Simulation summary

PET-OMat-S (machine-learned potential) gives Eu₂CoAg (P4/mmm) a bulk modulus of 40 GPa.
LDA gives Sn7Si (P-43m) a bulk modulus of 50 GPa.
PET-OMat-S (machine-learned potential) gives KVSe₂ (R3m) a bulk modulus of 42 GPa.
SevenNet-l3i5 (machine-learned potential) gives Mn2FePd (P4/mmm) a bulk modulus of 180 GPa.
GGA-PBE gives wurtzite aluminum nitride (P6₃mc) a bulk modulus of 194 GPa. As measured, it has a bulk modulus of 201 GPa.
MACE-MPA-0 (machine-learned potential) predicts that Pb2InPO6 (P4/mmm) has a bulk modulus of 127 GPa.
MACE-MPA-0 (machine-learned potential) predicts that InGaSb₂ (P3m1) has a bulk modulus of 44 GPa.
MACE-MPA-0 (machine-learned potential) gives GaInPSb (Pmm2) a bulk modulus of 53 GPa.
MACE-MPA-0 (machine-learned potential) gives CdHgZnS₃ (P3m1) a bulk modulus of 54 GPa.
PET-MAD-S 1.6 (machine-learned potential) predicts that GaAlSeO₆ (P4̄2₁m) has a bulk modulus of 220 GPa.
PET-OMAD-S (machine-learned potential) predicts that In₃Ga₃P₄As₂ (Cm) has a bulk modulus of 65 GPa.
SevenNet-0 (machine-learned potential) predicts that PbCaSn₂O₆ (P4/mmm) has a bulk modulus of 152 GPa.
PET-OMat-S (machine-learned potential) predicts that ThAl₄C₄ (I4/m) has a bulk modulus of 155 GPa.
PET-MAD-S 1.6 (machine-learned potential) predicts that KSn2AsBr2 (P-6m2) has a bulk modulus of 31 GPa.
GGA-PBEsol gives Y₄PSe₃ (Pm3̄m) (same cell size and shape as Y₄PS₃) a bulk modulus of 135 GPa.
PET-MAD-S 1.6 (machine-learned potential) gives cubic calcium stannate a bulk modulus of 165 GPa. In the lab, CaSnO3 (Pnma) shows a bulk modulus of 163 GPa (high-pressure diffraction).
GGA-PBEsol predicts that double perovskite cesium silver indium bromide has a bulk modulus of 29 GPa.
PET-MAD-S 1.6 (machine-learned potential) predicts that Sn₃CGe₂ (Cm) has a bulk modulus of 65 GPa.
MACE-MPA-0 (machine-learned potential) predicts that Cu₂GaScO₄ (P3̄m1) has a bulk modulus of 131 GPa.
GFN1-xTB (tight binding) predicts that Ga₃P₂As (I4̄m2) has a bulk modulus of 65 GPa.
PET-OMat-S (machine-learned potential) predicts that nickel (Ni) (Fm3̄m) has a bulk modulus of 207 GPa. When it is measured, the bulk modulus is 176 GPa (fcc, polycrystal).
PET-OMAD-S (machine-learned potential) predicts that PdTl₂Si₂ (P3̄m1) has a bulk modulus of 56 GPa.
PET-MAD-S 1.6 (machine-learned potential) gives Nb6AlAs (Pm-3) a bulk modulus of 136 GPa.
optB88-vdW predicts that GeSSe (P3m1) has a bulk modulus of 37 GPa.
GGA-PBE gives cubic perovskite lead hafnate a bulk modulus of 164 GPa. In the lab, PbHfO3 (orthorhombic perovskite, Pbam) shows a bulk modulus of 142 GPa.
PET-OMat-S (machine-learned potential) gives InAl2As3 (Cmc21) a bulk modulus of 60 GPa.
GGA-PBE gives B2 LuAu (Pm-3m) a bulk modulus of 95 GPa.
MACE-MPA-0 (machine-learned potential) gives MgCdAlGa3O8 (R3m) a bulk modulus of 159 GPa.
PET-MAD-S 1.6 (machine-learned potential) gives YScN₂ (P4/mmm) a bulk modulus of 162 GPa.
GGA-PBEsol predicts that tausonite (strontium titanate) has a bulk modulus of 185 GPa. Experiment gives it a bulk modulus of 172.03 GPa (perovskite, cubic, 298 K, isothermal, from single-crystal elastic constants, ultrasonic pulse).
PET-MAD-S 1.6 (machine-learned potential) predicts that tungsten mononitride (WN) (P6₃mc) has a bulk modulus of 262 GPa. In the lab, WN (P-6m2) shows a bulk modulus of 383 GPa.
SevenNet-l3i5 (machine-learned potential) gives CuAl₂Se₄ (Fd3̄m) a bulk modulus of 70 GPa.